First-principles data

Ni3In2Ge (P6/mmm) by PET-MAD-S 1.6 (machine-learned potential) (remark: without LO-TO splitting) => maximum zone-center phonon frequency (no LO-TO splitting) 293 cm^-1
CaS3 (calcium trisulfide) (Aea2) by PET-OMat-S+D3(BJ) (machine-learned potential) (remark: without LO-TO splitting) => maximum zone-center phonon frequency (no LO-TO splitting) 473 cm^-1
YInN2 (I41/amd) by DFT-LDA (remark: without LO-TO splitting) => maximum zone-center phonon frequency (no LO-TO splitting) 508 cm^-1
Ga5P3Sb2 (I-4m2) by PET-OMat-S (machine-learned potential) (remark: without LO-TO splitting) => maximum zone-center phonon frequency (no LO-TO splitting) 333 cm^-1
In2GaAlP4 (P3m1), at 2 GPa by GGA-PBEsol (remark: without LO-TO splitting) => maximum zone-center phonon frequency (no LO-TO splitting) 444 cm^-1
barium thallium vanadium oxide (Ba2TlVO6) (I4/m), in the Ba2TlNbO6 lattice by SevenNet-0 (machine-learned potential) (remark: without LO-TO splitting) => maximum zone-center phonon frequency (no LO-TO splitting) 672 cm^-1
SnZrSi2O7 (C2) by r2SCAN meta-GGA (remark: without LO-TO splitting) => maximum zone-center phonon frequency (no LO-TO splitting) 1028 cm^-1
intermetallic YNi3Cu2 (P6/mmm) by r2SCAN meta-GGA (remark: without LO-TO splitting) => maximum zone-center phonon frequency (no LO-TO splitting) 312 cm^-1
FeRuRhGe (F-43m) by HSE06 hybrid DFT (remark: without LO-TO splitting) => maximum zone-center phonon frequency (no LO-TO splitting) 241 cm^-1
indium aluminum phosphide (InAl3P4) (Amm2), at 1.5 GPa by r2SCAN meta-GGA (remark: without LO-TO splitting) => maximum zone-center phonon frequency (no LO-TO splitting) 446 cm^-1
HgGaAlS3Se (P1), -3% (010) biaxial strain by GGA-PBEsol (remark: without LO-TO splitting) => maximum zone-center phonon frequency (no LO-TO splitting) 450 cm^-1
K2MgC2O6 (R-3m) by GGA-PBEsol (remark: without LO-TO splitting) => maximum zone-center phonon frequency (no LO-TO splitting) 1433 cm^-1
MoP2 (molybdenum diphosphide) (C2/m), at 9 GPa by GGA-PBEsol (remark: without LO-TO splitting) => maximum zone-center phonon frequency (no LO-TO splitting) 518 cm^-1
GaAl4N2As3 (I-4m2) by r2SCAN meta-GGA (remark: without LO-TO splitting) => maximum zone-center phonon frequency (no LO-TO splitting) 567 cm^-1
SrCa2Se3 (P-3m1) by GGA-PBEsol (remark: without LO-TO splitting) => maximum zone-center phonon frequency (no LO-TO splitting) 250 cm^-1
intermetallic SrGa4 (I4/mmm) by PET-MAD-S 1.6 (machine-learned potential) (remark: without LO-TO splitting) => maximum zone-center phonon frequency (no LO-TO splitting) 221 cm^-1
TaAl3 (Pm-3m) by GGA-PBEsol (remark: without LO-TO splitting) => maximum zone-center phonon frequency (no LO-TO splitting) 337 cm^-1
InVO4 (Cmcm), +1.5% shear strain between [010] and [001] by GGA-PBEsol (remark: without LO-TO splitting) => maximum zone-center phonon frequency (no LO-TO splitting) 929 cm^-1; vs measured: unstrained InVO4 (Cmcm): highest zone-centre phonon 918 cm⁻¹ (Raman)
Cd5S3Se2 (I-4m2) by DFT-LDA (remark: without LO-TO splitting) => maximum zone-center phonon frequency (no LO-TO splitting) 304 cm^-1
MgGeP2 (magnesium germanium diphosphide) (I-42d), +1.6% axial strain in the [001] direction by r2SCAN meta-GGA (remark: without LO-TO splitting) => maximum zone-center phonon frequency (no LO-TO splitting) 388 cm^-1
InAl2SbAs2 (P3m1) by GGA-PBEsol (remark: without LO-TO splitting) => maximum zone-center phonon frequency (no LO-TO splitting) 360 cm^-1
intermetallic ZrRuAg2 (I4/mmm) by GGA-PBEsol (remark: without LO-TO splitting) => maximum zone-center phonon frequency (no LO-TO splitting) 209 cm^-1
Na2CaGeCl6 (R3), -0.75% (0001) biaxial strain by GGA-PBEsol (remark: without LO-TO splitting) => maximum zone-center phonon frequency (no LO-TO splitting) 241 cm^-1
Sb2Se2Te (R3m), +2.4% [1-100] uniaxial strain, lateral dimensions fixed by SevenNet-l3i5+D3(BJ) (machine-learned potential) (remark: without LO-TO splitting) => maximum zone-center phonon frequency (no LO-TO splitting) 184 cm^-1
beryllium cadmium mercury sulfide (Be2CdHgS4) (I-4) by MACE-MPA-0+D3(BJ) (machine-learned potential) (remark: without LO-TO splitting) => maximum zone-center phonon frequency (no LO-TO splitting) 498 cm^-1
intermetallic Hf5Ta (P-62m) by GGA-PBEsol (remark: without LO-TO splitting) => maximum zone-center phonon frequency (no LO-TO splitting) 157 cm^-1
NbWSe4 (P2/m) by r²SCAN+rVV10 (remark: without LO-TO splitting) => maximum zone-center phonon frequency (no LO-TO splitting) 312 cm^-1
Sr2CdAsSb (Cmc21), +1.5% (010) biaxial strain by GGA-PBEsol (remark: without LO-TO splitting) => maximum zone-center phonon frequency (no LO-TO splitting) 162 cm^-1
delta-AuSn (P63/mmc) by r2SCAN meta-GGA (remark: without LO-TO splitting) => maximum zone-center phonon frequency (no LO-TO splitting) 158 cm^-1
Be2SSe (P-4m2), at 4.5 GPa by SOGGA (remark: without LO-TO splitting) => maximum zone-center phonon frequency (no LO-TO splitting) 666 cm^-1
cadmium zinc selenide (CdZnSe2) (Pmc21) by r2SCAN meta-GGA (remark: without LO-TO splitting) => maximum zone-center phonon frequency (no LO-TO splitting) 213 cm^-1
sodium nickel zinc oxide (Na2NiZnO4) (P2/m), -1.2% axial strain in the [100] direction by GGA-PBEsol (remark: without LO-TO splitting) => maximum zone-center phonon frequency (no LO-TO splitting) 533 cm^-1